DFT results

formula	space group	system	theory	remark	volume [Å³/atom]	observed
ZnAc₂O₄ (zinc actinium oxide)	I4/mmm	+1% (001) biaxial strain	r2SCAN	-	15.1	-
YScAu2Ge2	P3m1	-	MS-PBEl	-	19.6	-
cubic titanium carbide	-	uniaxial strain ε = -0.5% along [110]	PBEsol	-	9.9	unstrained TiC (Fm-3m): volume = 10.13 Å³/atom (diffraction)
NdOI	P4/nmm	-	r2SCAN+D3(BJ)	doubtful: the cell isn't fully relaxed	25.1	-
Fe₈Ag intermetallic	I4/mmm	-2.4% (001) biaxial strain	PET-OMat-S (machine-learned potential)	-	12.2	-
Fe5Pt4Ni	P4/mmm	+1.5% uniaxial strain along [001]	PET-OMat-S (machine-learned potential)	-	13.0	-
NaInGa₄Se₈ (sodium indium gallium selenide)	P4̄2m	-	r2SCAN	-	27.4	-
YMnCoGe₂ (yttrium manganese cobalt germanide)	I4̄m2	-	PET-OMat-S (machine-learned potential)	-	16.6	-
VSn4Te10	P-3m1	-	rVV10	-	31.7	-
Mo₃Pt₅ intermetallic	Pmm2	uniaxial strain ε = +1.2% along [100]	PET-OMat-S (machine-learned potential)	-	15.6	-
C₁₀H₃Br₂Cl₂IN₂	P1	at 2 gigapascals	r2SCAN+D3(BJ)	-	14.5	C10H3Br2Cl2IN2 (P1) at ambient pressure: volume = 16.71 Å³/atom (110 K, diffraction)
N₂S₃O	Cc	-	r2SCAN+D3(BJ)	-	18.0	-